Simulation summary

Within r2SCAN, Zr3Ir2AuZn3 (P-62m) is found to have a B0 of 156 GPa.
2H-AgGaO2 (P63/mmc) was studied in r2SCAN, where its B0 equals 160 GPa. As measured, AgGaO2 (delafossite, R-3m) has a bulk modulus of 172 GPa (powder, high-pressure X-ray diffraction).
lithium superoxide (Pbca) was studied in r2SCAN, where its B0 equals 44 GPa.
Within r2SCAN, Y₃Ir₂Sn₄ (C2/m) is found to have a B0 of 88 GPa.
Within r2SCAN+rVV10, chalcopyrite MgGeSb₂ is found to have a B0 of 46 GPa.
Ti₄CoPd₃ (P4/mmm) was studied in r2SCAN, where its B0 equals 160 GPa.
AsSeS (P2₁) was studied in r2SCAN+rVV10, where its B0 equals 13 GPa.
BaAg₂SiTe₂Se₂ (C2) was studied in r2SCAN+rVV10, where its B0 equals 33 GPa.
CaYMo₂O₈ (I-4) was studied in r2SCAN+U, where its B0 equals 110 GPa.
Within r2SCAN+rVV10, Tl₂AgVS₄ (C2/c) is found to have a B0 of 25 GPa.
Ba₂OsO₆ (Fm-3m) was studied in r2SCAN, where its B0 equals 64 GPa.
Within r2SCAN, Sc₅PtAg₄ (P4/mmm) is found to have a B0 of 98 GPa.